We ran PBEsol on Ba2AlNbO6 in P4/mmm (remark: doubtful) and found that its effective mass of electrons is 0.41 m_0.

We ran PBEsol on orthorhombic HfSn₂SiO₈ in Pmmm and found that its effective mass of electrons is 0.28 m_0.

We ran PBEsol on rhombohedral YZnGaO₄ in R3m (-1.6% biaxial strain parallel to (101̄0)) and found that its effective mass of electrons is 0.35 m_0.

When monoclinic Pb₆Zn₂S₃Se₅ in Pm (same cell size and shape as Pb₆Cd₂S₃Se₅) is calculated with PBEsol, the effective mass of electrons is 0.24 m_0.

When monoclinic SiGe₅N₈ in Pm (+3% biaxial strain parallel to (001)) is calculated with LAK, the effective mass of electrons is 0.28 m_0.

When BaAl2TiO6 in R32 is calculated with PBEsol, the effective mass of electrons is 1.00 m_0.

When rhombohedral Li₂TaNbO₆ in R3 ((0001) biaxial strain, ε_∥ = +2.4%, ε_⊥ = 0) is calculated with r²SCAN (remark: doubtful), the effective mass of electrons is 1.31 m_0.

We ran PBEsol on monoclinic InGaScAlO₆ in Cm (-1.2% biaxial strain parallel to (001)) and found that its effective mass of electrons is 0.34 m_0.

We ran LDA on tetragonal Ga₃Al₂N₅ in I4̄m2 and found that its effective mass of electrons is 0.24 m_0.

We ran PBE on a sheet of SnS2 and found that its effective mass of electrons is 0.40 m_0.

We ran LDA on trigonal GeSc₄Te₇ in P3̄m1 and found that its effective mass of electrons is 0.60 m_0.

When WMoSe3Te in P3m1 is calculated with PBE+D3(BJ) (remark: doubtful), the effective mass of electrons is 0.78 m_0.

When rhombohedral Zr₃Sn₃N₈ in R3̄m is calculated with vdW-DF-cx, the effective mass of electrons is 0.52 m_0.

We ran rev-vdW-DF2 on hexagonal SnZnSSe in P6̄m2 and found that its effective mass of electrons is 0.22 m_0.

We ran r²SCAN on TaNb2AsO10 in Pm (at 4 GPa) and found that its effective mass of electrons is 0.73 m_0.

When orthorhombic SnWO₅ in Pmc2₁ (+2% axial strain in the [001] direction) is calculated with PBEsol, the effective mass of electrons is 1.27 m_0.

When corundum-type gallium sesquioxide (-1.2% axial strain in the [112̄0] direction) is calculated with vdW-DF-cx, the effective mass of electrons is 0.23 m_0. Measurements on Ga2O3 (alpha (corundum, rhombohedral), R-3c) find an electron mass of 0.316 m_e (film, along c, infrared ellipsometry).

We ran LDA on cubic caesium fluoride in Fm3̄m (same cell size and shape as TlF) and found that its effective mass of electrons is 0.51 m_0.

When a freestanding sheet of WMoSe₄ (+0.75% uniaxial strain along the shortest lattice vector) is calculated with GFN1-xTB (tight binding), the effective mass of electrons is 0.57 m_0.

We ran PBE on tetragonal tungstia in P4̄2₁m ((001) biaxial strain, ε_∥ = +2%, ε_⊥ = 0) (remark: doubtful) and found that its effective mass of electrons is 0.46 m_0. Experimentally, unstrained WO3 (P21/c) has an electron mass of 0.9 m_e (298 K, approximate value).

We ran GFN1-xTB (tight binding) on trigonal titanium(IV) oxide in P3₂21 (-0.75% biaxial strain parallel to (0001)) and found that its effective mass of electrons is 2.08 m_0. When unstrained TiO2 (anatase, I41/amd) is measured, the electron mass is 1 m_e (approximate).

We ran r²SCAN on YScBN3 in Imm2 and found that its effective mass of electrons is 0.44 m_0.

When tetragonal KGe₂Br₅ in I4/mcm (same cell size and shape as KSn₂Br₅) is calculated with r²SCAN (remark: doubtful), the effective mass of electrons is 0.38 m_0.

We ran PBEsol on orthorhombic NaZnHCl₂ in Pmmm (under an applied pressure of 5 GPa) and found that its effective mass of electrons is 0.72 m_0.